DFT results

When rhombohedral ordered Ga0.4Al0.2In0.4As in R3m (in the unit cell of Ga2AlIn2Sb5) is calculated with DFT (PBEsol) (remark: without LO-TO splitting), the highest-frequency Γ mode without LO–TO splitting is 281 cm-1.

We ran HSE06 hybrid DFT on Ca2CuO3 in Immm (-3% uniaxial strain along [100], other dimensions held) and found that its density of electronic states g(E) within roughly 0.2 eV on either side of the Fermi level is 0.086 states/eV per atom, its strain energy is 6.988 meV/atom and its uniaxial tensile stress (negative in compression) is -6.160 GPa.

We ran r2SCAN+D3(BJ)-ATM on monoclinic Ba3SiSe2S2O in Cm (remark: doubtful) and found that its me* is 0.90 m0.

When Ba2ScO3Cl in P4/nmm is calculated with MACE-MPA-0 (machine-learned potential), the elastic stiffness constant C44 is 29.00 GPa, the Poisson's ratio (Voigt–Reuss–Hill average) is 0.268, the polycrystalline longitudinal elastic wave velocity vl is 4.716 km s⁻¹, the transverse sound velocity vt of the polycrystalline aggregate is 2.654 km s⁻¹ and the elastic Debye temperature θD is 326.1 K.

We ran HSE06 hybrid DFT on monoclinic AuAgCu2 in P2/m (in the unit cell of Pd2AgAu) and found that its lowest q = 0 optical phonon frequency ν_opt (minus sign if imaginary) is 42.76 cm-1.

We ran DFT (PBEsol) on trigonal ordered GaP0.5As0.25Sb0.25 in P3m1 (in the unit cell of Al4P2AsSb) (remark: without LO-TO splitting) and found that its highest-frequency Γ mode without LO–TO splitting is 349 cm-1.

When cubic ZnV6Sb in Pm-3 is calculated with r2SCAN meta-GGA, the density of electronic states g(E) within roughly 0.2 eV on either side of the Fermi level is 1.587 states/eV per atom.

We ran DFT-LDA on orthorhombic FeBr4 in Cmmm and found that its largest atomic spin magnetic moment is 1.700 μB.

When orthorhombic AlZn2Ag in Pmmn is calculated with r2SCAN+rVV10, the density of electronic states g(E) within roughly 0.2 eV on either side of the Fermi level is 0.175 states/eV per atom.

When Cu3N in Pm-3m is calculated with DFT (PBEsol) (remark: without LO-TO splitting), the highest-frequency Γ mode without LO–TO splitting is 673 cm-1. In experiments on Cu3N (cubic anti-ReO3, Pm-3m), the highest zone-centre phonon is 629.1 cm⁻¹ (film, FTIR reflectivity and transmissivity).

When tetragonal Pt8Mn in I4/mmm is calculated with DFT-LDA, the density of electronic states g(E) within roughly 0.2 eV on either side of the Fermi level is 1.298 states/eV per atom, the spin polarization near the Fermi level is 28.92 % and the largest atomic spin magnetic moment is 3.475 μB.

When orthorhombic NbV2Sb in Ama2 is calculated with DFT (PBEsol), the elastic Debye temperature θD is 425.8 K.

We ran PBEsol+D3(BJ) on BaGa2 in Fd-3m and found that its theoretical electronic band gap is 0.00 eV.

We ran r2SCAN+rVV10 on trigonal PtVTe4 in P-3m1 and found that its formation energy per atom is -0.43 eV per atom.

We ran SevenNet-l3i5 (machine-learned potential) on Sn4GeSi3 in R3m and found that its G_VRH is 16.09 GPa, its VRH Young's modulus is 44.18 GPa, its elastic stiffness constant C11 is 79.04 GPa, its elastic stiffness constant C12 is 43.60 GPa, its elastic stiffness constant C13 is 46.61 GPa and its elastic stiffness constant C33 is 93.05 GPa.

We ran WC on orthorhombic RuCoW in Imm2 and found that its theoretical electronic band gap is 0.00 eV.